Computed values

Ca2LaTaO6 (I4/m) | GGA-PBEsol (remark: doubtful) | effective mass of electrons: 0.45 m0
Co3Au5 (P4mm) | GGA-PBE | total magnetic moment per atom: 0.7 μB per atom
Ga3P3H2, atomically thin sheet | HSE06@PBE (remark: doubtful) | ionization energy: 4.0 eV
PtMoTe4 (P-3m1) | rev-vdW-DF2 | mass per unit volume: 8.673 g/cm^3 | nearest-neighbor distance averaged over all atoms: 2.729 Å | cell parameter a: 3.881 Å | c-axis length: 11.76 Å | average distance from the Te site to its 3 nearest neighbors: 2.729 Å
rhombohedral BaTiO3 (R3m), biaxially strained by +3% in the (0001) plane, cell otherwise fixed | GGA-PBEsol (remark: without LO-TO splitting) | maximum zone-center phonon frequency (no LO-TO splitting): 524 1/cm [measured: unstrained BaTiO3 (R3m): highest zone-centre phonon = 522 cm⁻¹ (single crystal, Raman scattering)]
HfV4C3 (P63/mmc) | r²SCAN | average volume per atom: 11 Å³/atom
CdI2-type HfS2 | PBE+D3(BJ) | lowest zone-centre optic mode frequency (negative when imaginary): 152.8 1/cm
CdHgSSe (P3m1), -3% (0001) biaxial strain | WC | average volume per atom: 26 Å³/atom